- stannite-type CZGS: r2SCANh ΔEf -0.60 eV atom⁻¹
- vanadium ditelluride (#164): r2SCAN+rVV10 largest local moment 1.57 Bohr magnetons, magnetic polarization J 0.00 T, Fermi-level spin polarization magnitude 0.00 %, energy change from FM to the most stable non-FM ordering -6 meV per magnetic atom
- (11-20)-oriented Fe12 Ga1 Si3 surface (#166): RPBE E_ads(O) from RPBE -0.64 eV, E_ads(C) from RPBE 1.21 eV, RPBE adsorption energy of C relative to that of O 1.85 eV
- In1 Sb1 Se1 (#62): DFT-r2SCAN magnetic moment per atom 0.00 μB per atom
- enargite (Cu3AsS4): r2SCAN+rVV10 calculated E_gap 0.18 eV; vs observed: band gap 1.24 eV
- Cd1 Hg2 Te3 (#44): r2SCAN+rVV10 volume per atom 34.7 A^3/atom
- Cu2 Rh1 Zr1 (#139): DFT-r2SCAN volume per atom 14.4 A^3/atom
- Cl1 La4 Sb3 (#139): r2SCAN+rVV10 volume per atom 32.8 A^3/atom
- B2 Ga1 Li3 O6 (#2): DFT-r2SCAN volume per atom 9.7 A^3/atom; vs observed: volume 9.46 Å³/atom (diffraction)
- Ge3 Mo5 (#140), neutral molybdenum vacancy (VMo): DFT-r2SCAN net magnetic moment of the vacancy supercell relative to the pristine supercell 0.00 Bohr magnetons
- Pr2NBrCl2 (Ibam): DFT-HSE06 (remark: 4f levels left out) calculated E_gap 4.09 eV
- Be8 Fe1 Ge3 P16 Si4 (#82): HSEsol volume per atom 16.7 A^3/atom
- Cd4 Hg1 Se5 (#160): r2SCAN+rVV10 ΔEf -0.62 eV atom⁻¹
- Ba24 O32 Pr1 Sr7 (#160): r2SCAN0 (remark: 4f levels left out) calculated E_gap 0.00 eV
- In1 Sc1 Te3 (#160), neutral tellurium vacancy (VTe), Te-rich: r2SCAN+rVV10 defect formation enthalpy ΔHf 1.75 eV
- DyPd2As2 (I4/mmm): DFT-PBEsol ρ 9.71 g/cc, density of states at the Fermi level 0.28 per eV per atom
- Cu1 Te4 Y5 (#87): DFT-r2SCAN ρ 5.94 g/cc, decomposition energy (negative if stable) 35 meV per atom, E_coh per atom 4.65 eV atom⁻¹, density of states at the Fermi level 0.32 per eV per atom
- (1 3 1)-oriented Sc5 Si6 surface (#65): DFT-r2SCAN work function Φ 4.13 eV
- B36 Ba1 Sc17 (#166), no spin: DFT-r2SCAN ρ 3.83 g/cc, E_coh per atom 6.19 eV atom⁻¹, density of states at the Fermi level 0.341 per eV per atom
- La2GaTe (Cmcm), (010) surface: DFT-r2SCAN work function Φ 3.49 eV
- (0001)-oriented gallium sesquisulfide surface (#166): r2SCAN+D4 E_vac − E_VBM 6.86 eV
- (10-10)-oriented P1 Sb1 Zr2 surface (#194): RPBE E_ads(N) from RPBE 0.06 eV
- double perovskite Ca2CrWO6: r2SCAN+U ΔEf -2.79 eV atom⁻¹
- CuMn2O5 (C2/c), (11-2) surface: r2SCAN+U (remark: may be polar) surface energy σ 1.15 J/m2
- ilmenite-type MgGeO3 (R-3): r2SCAN+U, scaled to measurement Mn²⁺ emission energy (r2SCAN+U) 1.80 eV
- (0001)-oriented Sn1 Ti2 surface (#194): DFT-r2SCAN work function Φ 3.51 eV
- (1 1 1)-oriented Ca2 Ge1 Pt2 surface (#15): DFT-r2SCAN surface energy σ 1.03 J/m2
- N4 Ti4 V1 (#87): DFT-r2SCAN compression modulus 226 GPa
- Al6 C3 N2 (#166): DFT-HSE06 magnetic moment per atom 0.00 μB per atom
- (0 1 0)-oriented La3 Sn4 surface (#63): DFT-PBEsol surface energy σ 0.75 J/m2
- Pd1 Se1 Tl1 (#12): DFT-r2SCAN ρ 8.57 g/cc, decomposition energy (negative if stable) 22 meV per atom, E_coh per atom 3.30 eV atom⁻¹, density of states at the Fermi level 0.07 per eV per atom
- Bi2O3 (Pccn): DFT-HSE06 calculated minimum direct band gap 3.19 eV, calculated energy gap including spin-orbit interaction 3.11 eV, ρ 8.06 g/cc, decomposition energy (negative if stable) -47 meV per atom; vs observed: Bi2O3 (phase not stated): band gap 2.8 eV (n-type), density 9.044 g/cm³ (from fused basic nitrate); Bi2O3 (β, tetragonal, P-421c): band gap 2.58 eV